Calculated properties

Cd$_3$S$_2$Se (space group #156), (0001) biaxial strain, ε = -1% by PBE (remark: without LO-TO splitting) -> highest-frequency Γ mode without LO–TO splitting 281 cm⁻¹
NbAlC2 (space group P4/mmm), on the lattice of HfAlC2 by TPSS -> density of electronic states g(E) within roughly 0.2 eV on either side of the Fermi level 0.270 states/eV per atom, average Fermi velocity 4.505 10⁵ m/s
PtTe2 (space group P-3m1) by PBE+D3(BJ) -> average volume per atom 24.0 A^3/atom [expt.: volume = 24.43 Å³/atom (diffraction)]
ordered Ge$_{0.875}$Sn$_{0.125}$ (space group #156), (0001) biaxial strain, ε = +2% by r²SCAN+rVV10 -> average volume per atom 24.9 A^3/atom
ordered Ba0.5Ca0.5HfO3 (space group Pmm2) by MACE-MPA-0 (machine-learned potential) (remark: without LO-TO splitting) -> highest-frequency Γ mode without LO–TO splitting 765 cm⁻¹
TiSiC$_2$ (space group #160), (0001) biaxial strain, ε = +2% by PET-MAD-S 1.6+D3(BJ) (machine-learned potential) -> average volume per atom 11.9 A^3/atom
La$_2$NP (space group #166), (0001) in-plane biaxial strain of +1%, no out-of-plane cell relaxation by PET-OMAD-S (machine-learned potential) (remark: without LO-TO splitting) -> highest-frequency Γ mode without LO–TO splitting 390 cm⁻¹
In$_2$Ti$_4$BO (space group #164) by MACE-MPA-0 (machine-learned potential) (remark: without LO-TO splitting) -> highest-frequency Γ mode without LO–TO splitting 451 cm⁻¹